DFT results

optB88-vdW run on Br8SbTa (space group P2/m) finished: volume = 31.3 Å3/atom
rVV10 run on GeO2Sn (space group P4/nmm), +1.5% (001) biaxial strain finished: ΔE vs. the undeformed cell = 3.911 meV atom⁻¹, average in-plane stress (tensile positive) = 2.447 GPa
DFT-r2SCAN run on Co4GeSi3 (space group R3), P = 3 GPa finished: theoretical bandgap = 0.00 eV
PET-MAD-S 1.6 (machine-learned potential) run on CsCl-type MgTl, +0.75% (001) biaxial strain finished: ΔE vs. the undeformed cell = 0.187 meV atom⁻¹, average in-plane stress (tensile positive) = 0.149 GPa
DFT-PBEsol run on Cl6Cs2Ti (space group Fm-3m), shear strain of +0.75% between the [110] and [001] directions finished: ΔE vs. the undeformed cell = 0.043 meV atom⁻¹, shear component of the stress tensor = 0.056 GPa
DFT-PBE run on InTeI, sheet finished: lattice constant a = 7.847 Å, cell length b = 8.555 Å, mean nearest-neighbour (NN) spacing = 2.783 Å, z_max − z_min of the atomic positions = 5.079 Å, minimum first-shell distance around Te = 2.844 Å, longest Te bond length in the first coordination shell = 2.895 Å
PET-OMat-S (machine-learned potential) run on Mn6N2NiPt (space group P4/mmm) finished: volume = 11.8 Å3/atom
DFT-PBE run on Hf2N5Ti3 (space group R-3m), +1% (0001) biaxial strain finished: lattice constant a = 3.130 Å, lattice constant c = 37.44 Å, calculated density = 8.947 g/cc, mean nearest-neighbour (NN) spacing = 2.187 Å, minimum first-shell distance around Ti = 2.157 Å, longest Ti bond length in the first coordination shell = 2.187 Å
DFT-PBEsol run on Mg2O4SnZn (space group I4mm), P = 4 GPa finished: ΔV/V = -3.864 %
DFT-PBEsol run on O2SnSr (space group R3m) finished: volume = 18.5 Å3/atom
PBE+U run on Gd2Fe14Zn3C2 (space group C2/m) finished: lattice constant a = 9.732 Å, cell length b = 8.648 Å, lattice constant c = 6.497 Å, conventional unit cell angle β = 98.70 deg
Tersoff (force field) run on 21R-SiC (space group R3m), +2.25% shear strain between [11-20] and [1-100] finished: ΔE vs. the undeformed cell = 2.959 meV atom⁻¹, shear component of the stress tensor = 4.068 GPa
DFT-r2SCAN run on Ga4N6ScY (space group Cm), -0.8% (100) biaxial strain finished: volume = 12.7 Å3/atom
RPBE run on CdCoO2 (space group P4/mmm) (remark: not the ground state) finished: density of states N(E) averaged over approximately EF ± 0.2 eV = 0.907 states/eV per atom, Fermi-surface average of vF = 1.171 10⁵ m/s, spin polarization near the Fermi level = -97.96 %, highest spin magnetic moment among all atomic sites = 2.549 μ_B
GW (G0W0@PBE) run on rutile O2Sn (space group P42/mnm), shear strain of +1.5% between the [100] and [001] directions finished: theoretical bandgap = 1.73 eV; vs experiment: unstrained O2Sn (tetragonal, P42/mnm): band gap = 3.6 eV
r2SCAN+D3(BJ) run on alpha-Bi2Pd, starting from the P-1 structure finished: calculated density = 11.59 g/cc, mean nearest-neighbour (NN) spacing = 2.846 Å, lattice constant a = 12.74 Å, cell length b = 4.266 Å, lattice constant c = 5.683 Å, conventional unit cell angle β = 103.3 deg; vs experiment: density = 11.5 g/cm³ (froodite, synthetic, measured), a = 12.74, b = 4.25, c = 5.665 Å (X-ray diffraction, on the paper's own axes)